Computed values

| Compound | Space group | Case | Functional | Remark | Result | measured |
|---|---|---|---|---|---|---|
| LaYAl₂In₂ | P3̄m1 | using the LaYZn₂In₂ cell parameters | DFT-HSE06 | - | calculated energy band gap 0.0 eV | - |
| VNb₃C₂N₂ | P4/mmm | - | PET-OMat-S (machine-learned potential) | - | heat of formation -0.7 eV/atom | - |
| Rh₂ZnGa | P4/mmm | - | DFT (LDA) | - | volume 13 Å^3/atom | - |
| ordered Ge₀.₅Si₀.₅O₂ | Cmmm | - | WC | - | volume 9 Å^3/atom | - |
| KBC | P6̄m2 | - | DFT-r2SCAN | - | heat of formation 0.1 eV/atom | - |
| magnesium hafnate | R3̄ | - | SCAN+rVV10 | - | effective mass of electrons 2.11 m₀ | - |
| aluminum nitride | - | (112̄0) biaxial strain, ε = -0.8% | rMS-RPBEl | - | volume 11 Å^3/atom | unstrained AlN (P63mc): volume = 10.43 Å³/atom (diffraction) |
| Sr₂AgAuO₄ | C2/m | - | DFT-HSE06 | - | transverse wave speed c_T in a polycrystalline solid 2.217 km/s; Θ_D (elastic) 295.6 K | - |
| Ba₃BSbO₃ | P6₃/mmc | - | DFT-r2SCAN | - | heat of formation -2.5 eV/atom | - |
| SnZr₂Se₃Te₃ | Cm | - | DFT-HSE06 | - | calculated energy band gap 0.0 eV | - |
| AuBiF4 | I41/amd | - | DFT-HSE06 | without LO-TO splitting | ω_max(Γ) 409 cm⁻¹ | - |
| CaAu₂Si₂ | I4/mmm | using the CaAu₂Ge₂ cell parameters | HISS | without LO-TO splitting | ω_max(Γ) 392 cm⁻¹ | - |
| YFeC | P4/nmm | - | DFT-HSE06 | - | electronic density of states near the Fermi level (within about 0.4 eV) 0.422 states/eV per atom | - |
| LuIr4Au | F-43m | on the lattice of LuNi4Au | DFT-PBEsol | - | lowest Γ-point phonon frequency excluding acoustic modes (imaginary reported as negative) -103.9 cm⁻¹ | - |
| PbSiO4 | Cmmm | on the lattice of SnSiO4 | WC | - | calculated direct gap E_g,dir 0.996 eV | - |
| L12 Mn₃Ge | - | (001) biaxial strain, ε = -1% | DFT-r2SCAN | - | magnetic moment per atom 2.3 μB/atom | unstrained Mn3Ge (D0_22, I4/mmm): saturation moment per atom = 0.23 μB (298 K, composition Mn3.4Ge) |
| TiPd₂ | Immm | - | DFT (LDA) | doubtful: it relaxed to a cell whose proportions differ from the given one's by over 8% | heat of formation -0.7 eV/atom | - |
| Hf3S2Se2Te2 | P3m1 | -2.25% biaxial strain in the (0001) plane | r²SCAN+D3(BJ) | - | lowest Γ-point phonon frequency excluding acoustic modes (imaginary reported as negative) 16.87 cm⁻¹ | - |
| W₂Ti₂S₇Se | P3m1 | - | rVV10 | without LO-TO splitting | ω_max(Γ) 397 cm⁻¹ | - |
| InBNAs | Amm2 | - | r²SCAN+D3(BJ) | - | volume 19 Å^3/atom | - |
| Hg4SeTe3 | I-42m | - | DFT (LDA) | - | heat of formation -0.1 eV/atom | - |
| YHf₂N₃ | P3̄m1 | +2% [0001] uniaxial strain, lateral dimensions fixed | DFT-r2SCAN | - | lowest Γ-point phonon frequency excluding acoustic modes (imaginary reported as negative) 94.39 cm⁻¹ | - |
| Zr₂NiSi₂ | P4/mbm | - | DFT-HSE06 | - | calculated energy band gap 0.0 eV | - |
| Lu₂B | R3̄m | using the Gd₂B cell parameters | DFT-PBEsol | - | electronic density of states near the Fermi level (within about 0.2 eV) 1.395 states/eV per atom; ⟨v_F⟩ 1.800 10⁵ m/s | - |